At the DFT-LDA level, Mg2 Ti3 in #166 (remark: doubtful: it includes the strain energy of another functional's geometry) shows an E_form of 0.30 eV per atom.

According to DD-RSH-CAM, Al2 F6 Pd1 in #225 has a calculated minimum direct band gap of 2.682 eV.

According to GGA-PBEsol, Ga3PSb2 in I-4m2 (at 1 GPa) has a mean atomic volume of 25.1 Å³ per atom.

At the GGA-PBEsol level, Al1 In1 P2 in #122 (-1.5% biaxial strain in the (001) plane) shows a mean atomic volume of 22.4 Å³ per atom.

According to GGA-PBEsol, Ir4NiSi2 in R-3m has a DOS within ~0.2 eV of EF of 0.585 states/eV per atom.

At the r²SCAN level, Cr4 Ru1 in #87 (+2% biaxial strain in the (001) plane, other dimensions held) shows a mean nearest-neighbour distance of 2.498 Å, a shortest center-to-vertex distance in the Cr coordination polyhedron of 2.475 Å and a maximum distance from Cr to its first-shell neighbors of 3.050 Å.

According to MS-PBEl, Au3SeF2 in Immm (remark: doubtful: it includes the strain energy of another functional's geometry) has an E_form of -0.20 eV per atom.

At the GGA-PBEsol level, Ag1 Sr1 Zn1 in #187 (on the lattice of SrAuAg) (remark: doubtful) shows an average vF of 5.688 10⁵ m/s and a (ρλ)_c of 21.41 10⁻¹⁶ Ω m².

At the HLE16 level, Bi1 Ca4 I1 S2 in #139 shows an effective mass of electrons of 0.44 m0.

At the r²SCAN level, Mg1 Ru1 Zn1 in #74 shows a DOS within ~0.2 eV of EF of 0.448 states/eV per atom, an isotropically averaged Drude plasma energy of 5.236 eV and a ρ0λ averaged over transport directions of 11.57 10⁻¹⁶ Ω m².

According to SevenNet-0+D3(BJ) (machine-learned potential), O9 Pb3 Ti1 Zr2 in #156 has a mean atomic volume of 14.1 Å³ per atom.

According to HSE03, MnFe7 in Fm-3m (on the lattice of MnNi7) (remark: without LO-TO splitting) has a highest-frequency Γ mode without LO–TO splitting of 397 cm-1.

At the HSE03 level, In1 Si1 Te3 in #162 (+0.8% biaxial strain in the (0001) plane) shows a calculated bandgap energy of 0.88 eV.

At the HSE12s level, Ca1 Pd5 Si1 in #123 shows a DOS within ~0.2 eV of EF of 0.204 states/eV per atom.

According to r²SCAN, Cd1 Cl6 Cs1 Tl1 in #149 has a softest optical mode frequency at q = 0 (negative if unstable) of 44.62 cm-1, a direction-averaged optical dielectric constant of 2.759 and a long-wavelength index of refraction (isotropic average) of 1.661.

According to r²SCAN, GeO2 in C2/m has an E_form of -1.77 eV per atom. In the lab, GeO2 (phase not stated) shows a formation enthalpy of -538 kJ/mol (298 K).

According to PET-MAD-S 1.6 (machine-learned potential), Mo3 O12 W1 in #8 (+2.4% biaxial strain in the (001) plane) has a mean atomic volume of 14.3 Å³ per atom.

At the r²SCAN level, Ga2 S8 Zn5 in #119 (remark: without LO-TO splitting) shows a highest-frequency Γ mode without LO–TO splitting of 371 cm-1.

According to DFT-LDA, L10 FePt in #123 has an E_form of -0.18 eV per atom. Measurements on it find a formation enthalpy of -45.9 kJ/mol (give or take 0.02).

At the r²SCAN level, Hg2 Mg1 Se5 Zn2 in #119 shows a mean atomic volume of 26.0 Å³ per atom.

At the r²SCAN level, HfSnGe2O8 in Cm (remark: without LO-TO splitting) shows a highest-frequency Γ mode without LO–TO splitting of 815 cm-1.

According to TASK, In4PSb3 in P3m1 has a DOS within ~0.2 eV of EF of 0.023 states/eV per atom.

At the MACE-MPA-0 (machine-learned potential) level, Bi2 O7 Si2 in #12 shows a mean atomic volume of 14.3 Å³ per atom.

At the r²SCAN level, As4 Mg2 Sr3 in #12 shows a mass per unit volume of 4.242 g/cm³, a mean nearest-neighbour distance of 2.788 Å, a unit-cell parameter a of 16.37 Å, a cell length b of 4.435 Å, a length of lattice vector c of 7.105 Å and a conventional unit cell angle β of 112.0 deg.

According to GAM, Ta2GaC in R3m has a calculated bandgap energy of 0.00 eV.

According to HSE, N1 W2 in #194 (+3% biaxial strain in the (10-10) plane) has a DOS within ~0.2 eV of EF of 0.426 states/eV per atom, an elastic strain energy of 41.42 meV per atom and an average in-plane normal stress (+ tensile, − compressive) of 16.52 GPa.

According to HSE, Zn5 Zr1 in #65 (remark: without LO-TO splitting) has a highest-frequency Γ mode without LO–TO splitting of 224 cm-1.

According to r²SCAN, Cs1 Nb1 Se4 Tl2 in #121 has an E_form of -0.93 eV per atom.

According to r²SCAN, RbIrS2 in P-3m1 has a softest optical mode frequency at q = 0 (negative if unstable) of 71.37 cm-1, a direction-averaged optical dielectric constant of 7.675 and a long-wavelength index of refraction (isotropic average) of 2.770.

According to MACE-MPA-0 (machine-learned potential), C15 NbCo2 in #227 (+2% biaxial strain in the (001) plane) (remark: without LO-TO splitting) has a highest-frequency Γ mode without LO–TO splitting of 300 cm-1.

According to HSE, La3 Mg1 O1 in #221 has a mean atomic volume of 27.0 Å³ per atom.

At the DD-RSH-CAM level, Ca1 Hf1 O3 in #148 shows a calculated bandgap energy of 8.23 eV.